Calculations on hexagonal Co4LaB (space group P6/mmm, hexagonal) with SOGGA yield a D(E) averaged from about 0.4 eV below to about 0.4 eV above EF of 1.167 states/eV per atom, a spin polarization around the Fermi energy of -57.54 % and a maximum spin magnetic moment on a single atom of 1.646 Bohr magnetons.
With TM, we obtain for a neutral In-site vacancy (V_In) in hexagonal ordered Nb2In0.5Ga0.5C (space group P-6m2, hexagonal) (32-atom cell) a D(E) averaged from about 0.4 eV below to about 0.4 eV above EF of 0.460 states/eV per atom.
With HSE06, we obtain for substitutional Ag on the Pt site (Ag_Pt) in monoclinic PdPt6CaSr2B2 (space group C2/m, monoclinic) (1 in 18) a D(E) averaged from about 0.4 eV below to about 0.4 eV above EF of 0.194 states/eV per atom.
Calculations on Sb substituting for Ge in La3Pt3Ge (space group P-1) (1 in 4) with PBEsol yield a D(E) averaged from about 0.4 eV below to about 0.4 eV above EF of 0.722 states/eV per atom.
With vdW-DF3-opt2, we obtain for tetragonal AgAu6 (space group P4/mmm, tetragonal) a D(E) averaged from about 0.4 eV below to about 0.4 eV above EF of 0.253 states/eV per atom.
With optB88-vdW, we obtain for substitutional W on the Hf site (W_Hf) in tetragonal ordered Mg0.5Zn0.5Hf0.5Zr0.5 (space group P4mm, tetragonal) (1 in 8) a D(E) averaged from about 0.4 eV below to about 0.4 eV above EF of 0.719 states/eV per atom.
Calculations on tetragonal Ag3ScCa2 (space group P4/mmm, tetragonal) with LDA yield a D(E) averaged from about 0.4 eV below to about 0.4 eV above EF of 0.753 states/eV per atom.
Calculations on monoclinic In6NiRh5 (space group P2/m, monoclinic) with optB88-vdW yield a D(E) averaged from about 0.4 eV below to about 0.4 eV above EF of 0.438 states/eV per atom.
Calculations on orthorhombic GaIn2Mg3 (space group Cmmm, orthorhombic) with HSEsol yield a D(E) averaged from about 0.4 eV below to about 0.4 eV above EF of 0.327 states/eV per atom.
Calculations on a neutral Ni-site vacancy (V_Ni) in trigonal NiPtCoSi6 (space group P3m1, trigonal) (36-atom cell) with MS-PBEl yield a D(E) averaged from about 0.4 eV below to about 0.4 eV above EF of 0.234 states/eV per atom.
With PBEsol, we obtain for substitutional P on the O site (P_O) (site 1 of 2) in rhombohedral MoFeMn2O6 (space group R3, rhombohedral) (1 in 24) (remark: doubtful) a D(E) averaged from about 0.4 eV below to about 0.4 eV above EF of 0.570 states/eV per atom, a spin polarization around the Fermi energy of -36.81 %, a total spin magnetic moment of the cell of 37.94 Bohr magnetons and a maximum spin magnetic moment on a single atom of 3.515 Bohr magnetons.
With HSEsol, we obtain for hexagonal Fe5Ge3 (space group P63/mcm, hexagonal) (remark: doubtful: the cells may be in different spin or electronic states, so their differences needn't come from the stated change) a D(E) averaged from about 0.4 eV below to about 0.4 eV above EF of 0.337 states/eV per atom, a spin polarization around the Fermi energy of -41.77 % and a maximum spin magnetic moment on a single atom of 2.709 Bohr magnetons. Experimentally, Fe5Ge3 (B8_2, P63/mmc) has an ordered moment of 2.4 μB (for Fe, 0 K, 2c site).
With PBEsol, we obtain for substitutional Zn on the Cu site (Zn_Cu) in cubic Cu4RhCa (space group F-43m, cubic) (1 in 16) a D(E) averaged from about 0.4 eV below to about 0.4 eV above EF of 0.437 states/eV per atom.
With LAK, we obtain for a neutral Sr-site vacancy (V_Sr) in tetragonal Pt4SrGe2 (space group P42/mnm, tetragonal) (28-atom cell) a D(E) averaged from about 0.4 eV below to about 0.4 eV above EF of 0.359 states/eV per atom.
Calculations on tetragonal Cr5CuSe8 (space group I-4m2, tetragonal) with LDA yield a D(E) averaged from about 0.4 eV below to about 0.4 eV above EF of 0.363 states/eV per atom, a spin polarization around the Fermi energy of 68.28 % and a maximum spin magnetic moment on a single atom of 3.275 Bohr magnetons.
Calculations on tetragonal V2MgO4 (space group I41/amd, tetragonal) with PBEsol yield a D(E) averaged from about 0.4 eV below to about 0.4 eV above EF of 0.649 states/eV per atom and a maximum spin magnetic moment on a single atom of 1.361 Bohr magnetons. As measured, it has an ordered moment of 0.7 μB (for V, neutron diffraction).
Calculations on tetragonal GaPt5As (space group P4/mmm, tetragonal) with HSE06 yield a D(E) averaged from about 0.4 eV below to about 0.4 eV above EF of 0.136 states/eV per atom.
Calculations on a substitutional Pd dopant (Pd_Mo) in molybdenum (Mo) (1 in 32) with PBEsol (remark: doubtful) yield a D(E) averaged from about 0.4 eV below to about 0.4 eV above EF of 0.694 states/eV per atom.
Calculations on a neutral Zn-site vacancy (V_Zn) (site 1 of 5) in tetragonal Zn7NiCa2 (space group P-4m2, tetragonal) (30-atom cell) with r²SCAN+rVV10 yield a D(E) averaged from about 0.4 eV below to about 0.4 eV above EF of 0.421 states/eV per atom.
Calculations on monoclinic Ga6N5As (space group Cm, monoclinic) with r2SCAN yield a D(E) averaged from about 0.4 eV below to about 0.4 eV above EF of 0.035 states/eV per atom.
With rMS-RPBEl, we obtain for rhombohedral Hf3CaN (space group R-3m, rhombohedral) a D(E) averaged from about 0.4 eV below to about 0.4 eV above EF of 0.760 states/eV per atom.
Calculations on Ga5N4As (space group R3m) with r²SCAN+SOC yield a D(E) averaged from about 0.4 eV below to about 0.4 eV above EF of 0.079 states/eV per atom.
With WC, we obtain for orthorhombic ordered Hf0.5Ti0.5Pd2 (space group Cmmm, orthorhombic) a D(E) averaged from about 0.4 eV below to about 0.4 eV above EF of 0.622 states/eV per atom.
With PBEsol, we obtain for MnFe4Pt4Ni (space group P4mm) (remark: not the ground state) a D(E) averaged from about 0.4 eV below to about 0.4 eV above EF of 0.836 states/eV per atom, a spin polarization around the Fermi energy of -26.68 %, a Hill shear modulus of 104.3 GPa, a polycrystalline Young's modulus (Hill) of 270.3 GPa, a second-order elastic constant C11 of 417.8 GPa and a second-order elastic constant C12 of 80.42 GPa.